DFT results

Crystal; Space group; Functional; Remark; Result; measured
Al2(CN2)3; #12; DFT-r2SCAN; -; mean atomic volume 11 Å^3/atom; -
ThCr2Si2-type BaRu2As2; #139; DFT-PBE; -; "mass density 7.49 g/cm^3; energy above the convex hull of competing phases -139 meV/atom; cohesive energy (E_coh) 4.96 eV/atom; DOS(EF) 0.35 per eV per atom"; -
tetragonal CsPb2Br5; #140; HISS; -; "HISS-predicted energy gap 4.19 eV; calculated difference between the lowest direct and fundamental band gaps (E_dir − Eg) in HISS 0.25 eV"; optical gap = 3.4 eV (tetragonal layered, single crystal, UV-vis absorption)
LiMgHf2Al2; #115; DFT-PBE; -; net magnetic moment μ 0.0 μB/atom; -
cation-first Al3GaAsSb3/In2PAs interface with In2PAs under +0.9% strain; -; LDA; positive if it keeps its carrier in the second material; "valence band offset (VBO) -0.243 eV; ΔECB 0.539 eV"; -
LuHSe(001); #129; r²SCAN+rVV10; -; ionization potential (IP) 6.0 eV; -
Rh2P(111); #225; DFT-PBE; -; vacuum work function 4.7 eV; -
Cu: the Cu(100) surface with 2 Cu and 1 Si added, structure d6f9d0; -; PBEsol; -; energy referenced to the starting point -0.48 eV; -